Simulation summary

Compound; Space group; Case; Method; Volume [Å^3/atom]; measured
orthorhombic CdAu4K2S4; Ibam, #72; -; PBE; 26.0; volume 24.60 Å³/atom (diffraction)
trigonal VWS2Te2; P3m1, #156; -; PBE+D3(BJ); 20.4; -
rocksalt PbTe; -; -; rSCAN; 34.8; volume 33.73 Å³/atom (diffraction)
AuCu6; R-3m; -1.5% uniaxial strain along [0001]; GFN1-xTB (tight binding); 14.9; -
monoclinic Al4InScN6; Cm, #8; -; PBEsol; 11.7; -
klockmannite CuSe; -; +3% biaxial strain in the (0001) plane; PBEsol; 20.4; unstrained CuSe (P63/mmc): volume 19.31 Å³/atom (diffraction)
zincblende BiGa; -; -; MACE-MPA-0 (machine-learned potential); 32.5; -
monoclinic MoZrS4; P2/m, #10; -; rVV10; 20.4; -
L12 GaPt3; -; -; PBEsol; 14.7; GaPt3 (P4/mbm): volume 14.76 Å³/atom (diffraction)
trigonal Pb5C3Ge2; P3m1, #156; at 1.5 GPa; PET-MAD-S 1.6 (machine-learned potential); 23.0; -
hexagonal Pb2CGe; P63mc, #186; +2.4% uniaxial strain along [1-100]; PBE; 26.2; -
tetragonal TaTiCSi; P4/mmm, #123; -; MACE-MPA-0 (machine-learned potential); 13.6; -
cubic ScTlIn2I6; Fm-3m, #225; at 8 GPa; SevenNet-0 (machine-learned potential); 34.9; -
orthorhombic PbBeSeS; Pmm2, #25; -; SevenNet-l3i5 (machine-learned potential); 24.2; -
monoclinic ReMoW2Te8; Pm, #6; -; PBE+D3(BJ); 24.4; -
rhombohedral Ag3BO3; R32, #155; -; PBEsol; 12.8; volume 13.59 Å³/atom (diffraction)